Calculated properties

At the PET-OMAD-S (machine-learned potential) level, HfMoSi (space group Fmmm) shows a ΔE_f of -0.56 eV atom⁻¹.
At the rSCAN level, LiSrAs (lithium strontium arsenide) (space group P-6m2) shows a ΔE_f of -1.10 eV atom⁻¹.
According to r2SCANh, Al2NP (space group Pmn21) has a theoretical lowest direct band-gap energy E_dir of 1.215 eV.
At the DFT (r2SCAN) level, PtP2 (platinum phosphide) (space group C2/c) shows a mean atomic volume of 16.9 Å³ per atom. As measured, PtP2 (Pa-3) has a volume of 15.40 Å³/atom (diffraction).
At the DFT (r2SCAN) level, Fe3Ti2Si (iron titanium silicide) (space group P-3m1) shows a ΔE_f of -0.42 eV atom⁻¹. Experiment gives Fe3Ti2Si (alloy, P63/mmc) a formation enthalpy of -335.4 kJ/mol (isoperibolic calorimetry).
At the rev-vdW-DF2+SOC level, Ba2CeRuO6 (barium cerium ruthenium oxide) (space group Fm-3m) shows a mean density of states in a window of roughly ±0.2 eV centred on E_F of 0.408 states/eV per atom, a maximum atom-resolved spin moment of 1.345 Bohr magnetons and a largest orbital moment magnitude on any atom of 0.077 Bohr magnetons.
At the r2SCAN+D4 level, CsKRb2Li4Te4 (space group I4mm) shows a ΔE_f of -1.24 eV atom⁻¹.
At the HSEsol+SOC level, W3Te (space group Pm-3n) shows a mean density of states in a window of roughly ±0.2 eV centred on E_F of 0.517 states/eV per atom.
According to HSE12+SOC, KAgZrF6 (potassium silver zirconium fluoride) (space group P312) (remark: without LO-TO splitting) has a highest-frequency Γ mode without LO–TO splitting of 574 cm^-1.
According to DFT (r2SCAN), Hg5S3Te2 (space group I-4m2) (remark: without LO-TO splitting) has a highest-frequency Γ mode without LO–TO splitting of 243 cm^-1.
At the DFT (r2SCAN) level, WO2 (tungsten oxide) (space group Fm-3m) (biaxially strained by -1% in the (001) plane) shows a theoretical E_g of 0.00 eV.
According to DFT (r2SCAN), the Ta-Ir-Ru-Al compound TaIrRuAl (space group R3m) has a mean density of states in a window of roughly ±0.4 eV centred on E_F of 0.892 states/eV per atom and a maximum zone-centre phonon frequency ω_max of the modelled cell of 304.6 cm^-1.
According to DFT (r2SCAN), Cs3KH4S4 (space group R3m) has a mean atomic volume of 29.6 Å³ per atom.
According to r2SCAN+rVV10, La2PSb (space group P4/mmm) has a mean atomic volume of 31.4 Å³ per atom.
According to DFT-PBEsol, K2PdS2 (potassium palladium sulfide) (space group Cmc2_1) has an incompressibility of 36 GPa.
At the MACE-MPA-0 (machine-learned potential) level, the Zr-Ti-Al compound ZrTiAl6 (space group P4/mmm) shows a Voigt–Reuss–Hill shear modulus of 64.81 GPa, a Hill-averaged Young's modulus of 162.8 GPa, a C11 of 177.9 GPa, a C12 of 78.08 GPa, a C13 of 79.18 GPa and a C33 of 173.7 GPa.